{"formula": "rock-salt BaS", "xc": "r²SCANh", "calculated minimum direct band gap [eV]": 3.28, "lab value": "smallest direct gap = 3.94 eV (NaCl structure, 2 K, at X)"}
{"formula": "Ag3 Ba4 Ge20", "sg": "Pm3̄n", "xc": "RPBE", "compressional wave velocity vp [km/s]": 3.57, "shear sound velocity [km/s]": 1.83, "ΘD [K]": 207, "lab value": "Debye temperature = 323 K (type-I clathrate, calorimetric, heat capacity)"}
{"formula": "Cu1 S4 V2", "sg": "Fd3̄m", "xc": "DFT-r2SCAN", "cell parameter a [Å]": 9.857, "lab value": "a = 9.808 Å (spinel)"}
{"formula": "fluorite-type SrCl₂", "sg": "Fm3̄m", "case": "using the r2SCAN-rVV10 relaxed structure", "xc": "DFT-HSE06", "remark": "on the structure from r²SCAN+rVV10", "high-frequency relative permittivity": 2.76, "lab value": "electronic permittivity = 2.86 (Lorentz-oscillator analysis of infrared reflectivity)"}